Calculated properties

Compound	Symmetry	Case	Theory	Remark	Result	experimental value
AuSb2	#225	-	SevenNet-0 (machine-learned potential)	-	C11 85.08 GPa; C12 67.57 GPa; C44 -13.30 GPa	-
Sn2Cu5Pd	#6	+0.5% [100] uniaxial strain	r2SCAN meta-GGA	-	calculated E_g 0.00 eV	-
Ta2Te5	#139	-	r2SCAN meta-GGA	doubtful: it includes the strain energy of another functional's geometry	formation energy per atom 0.16 eV/atom	-
ordered Pb2ZnSe0.5Te2.5	#6	-0.5% [100] uniaxial strain	DFT (PBE)	doubtful	m_e* 0.39 m0	-
rock-salt ScSb	-	-	r2SCAN meta-GGA	-	cell volume per atom 25.5 Å3/atom	volume 24.87 Å³/atom (diffraction)
Sr2SiCO6	#155	-	DFT (PBE)	without LO-TO splitting	top zone-centre optical mode 1349 cm⁻¹	-
ordered Si0.5Ge0.5	#156	-	DFT (PBEsol)	-	lowest zone-center optical phonon frequency (negative if imaginary) 69.29 cm⁻¹	-
GaGe2SbS5	-	ultrathin sheet, with the lattice vectors of ScGe2SbS5	r2SCAN meta-GGA	doubtful	m_e* 0.19 m0	-
SnZnNiCo	#99	-	SCAN	-	total magnetic moment per atom 0.33 μB/atom	-
HfVSe4	Cmmm	-	DFT (PBEsol)	-	total magnetic moment per atom 0.18 μB/atom	-
AgMnF4	Pbcn	-	r2SCAN meta-GGA	-	total magnetic moment per atom 0.67 μB/atom	-
PbGe	#186	with the lattice vectors of SnGe	rSCAN	-	calculated E_g 0.00 eV	-
Ge2SbGaTe5	#156	-	rev-vdW-DF2	-	lattice parameter a 4.194 Å; c 16.77 Å; crystallographic density D_x 6.334 g cm⁻³; ⟨d_NN⟩ 2.928 Å; minimum first-shell coordination distance d_min of Sb 3.002 Å; d_max from Sb to its first coordination shell 3.186 Å	-
wurtzite CdSe	-	-	DFT (PBEsol)	-	G_Hill 14.99 GPa; VRH-averaged elastic modulus E 41.02 GPa; C11 72.73 GPa; C12 44.12 GPa; C13 37.29 GPa	shear modulus 15.3 GPa, Young's modulus 42 GPa, C11 74.9 GPa (single crystal, 298 K), C12 46.1 GPa (wurtzite), C13 39.3 GPa (hexagonal, point group 6mm, single crystal)
SnAg	#221	with the lattice vectors of AgPb	MACE-MPA-0 (machine-learned potential)	-	C11 36.62 GPa; C12 38.50 GPa; C44 4.30 GPa	-
ordered Mg0.25Cd0.25Zn0.5O	#38	ε_biax = -1.2% in the (001) plane	PBEsol+D3	-	calculated E_g 0.73 eV	-
VMgSrO4	#107	at 15 gigapascals	DFT (PBE)	-	N(E) within ~0.2 eV of E_F 0.296 states/eV per atom; spin polarization ratio near the Fermi energy 82.64 %; maximum local spin moment 0.579 Bohr magnetons	-
NbTiN2	#123	+0.8% [001] uniaxial strain	DFT (PBEsol)	-	cell volume per atom 10.0 Å3/atom	-
Cu3AgNi2	#6	-	DFT (PBEsol)	-	formation energy per atom 0.10 eV/atom	-
MnP-type FeAs	-	(001) in-plane biaxial strain of +3%, no out-of-plane cell relaxation	DFT (PBEsol)	-	total magnetic moment per atom 0.00 μB/atom	-
TlCl	#225	-	PBE+SOC	-	G_Hill 6.91 GPa; VRH-averaged elastic modulus E 18.44 GPa; C11 36.72 GPa; C12 9.30 GPa; C44 4.21 GPa	TlCl (Pm-3m): shear modulus 9.3 GPa, Young's modulus 24 GPa
LaAs2FeO6	#160	-	PET-OMat-S (machine-learned potential)	-	G_Hill 16.45 GPa; VRH-averaged elastic modulus E 45.67 GPa; Hill-averaged Poisson ratio 0.388; longitudinal wave velocity of the polycrystalline aggregate 4.613 km s⁻¹; polycrystalline transverse sound velocity 1.973 km s⁻¹; elastic Debye temperature θ_D 256.6 K	-
In2SbCl	#166	at 2 gigapascals	PET-OMAD-S (machine-learned potential)	-	cell volume per atom 26.4 Å3/atom	-
ordered KTa0.5Nb0.5O3	#123	-	DFT (PBEsol)	-	energy relative to the Amm2 phase 0.93 meV/atom	-